First-principles data

formula  space group  system  measured  method  remark  result
ordered In0.8Ga0.2P0.4Sb0.6  Cm, monoclinic  -  -  PET-OMAD-S (machine-learned potential)  -  transverse speed of sound in a polycrystal 2.050 km/s; elastic Debye temperature 221.1 K
ZnS  Cm, monoclinic  phosphorus at the sulfur position (site 4 of 5), 1-in-15 replacement  -  vdW-DF-cx  doubtful: it includes the strain energy of another functional's geometry  substitution energy 2.7 eV
LiNbS3(11-20) slab  R3c, rhombohedral  film thickness 9.5 Å  -  DFT-PBEsol  -  electron affinity 5.2 eV
stannite Cu2CdSnS4  I-42m, tetragonal  neutral cadmium-on-sulfur antisite, calculated in a cell of 32 atoms  undoped Cu2CdSnS4 (I-42m): band gap = 1.45 eV  DFT-HSE06  doubtful  theoretical widest gap near the Fermi level 0.348 eV
ordered Sn0.25Si0.75O2  Pmmm, orthorhombic  -  -  DFT (LDA)  doubtful: it includes the strain energy of another functional's geometry  energy of formation -2.6 eV/atom
PtNiGeSi(010) slab  Pmc21, orthorhombic  film thickness 5.9 Å  -  DFT-PBEsol  -  surface energy 2.0 J/m2
NbMoS2Se2  P-6m2, hexagonal  bismuth at the molybdenum position, 1-in-4 replacement  -  r2SCAN+rVV10  doubtful: it includes the strain energy of another functional's geometry  substitution energy 5.1 eV
Si2CGe  R3m, rhombohedral  -  -  DFT-PBEsol  -  density of states within about 0.4 eV of the Fermi level 0.216 states/eV per atom
orthorhombic CsAgCl2(001) slab  -  film thickness 8.7 Å  -  PET-OMat-S (machine-learned potential)  -  surface energy 0.1 J/m2
IrPd  R-3m  -  -  DFT-PBEsol  -  volume 14 Å³/atom
PtPdSi2(100) slab  Pmn21, orthorhombic  film thickness 5.3 Å  -  DFT-PBEsol  -  surface energy 1.6 J/m2
CdS  P63/mmc  (11-20) surface, 11.5 Å film  CdS (P63mc): ionisation energy = 7.26 eV (photoemission)  vdW-DF-cx  -  ionization energy 6.3 eV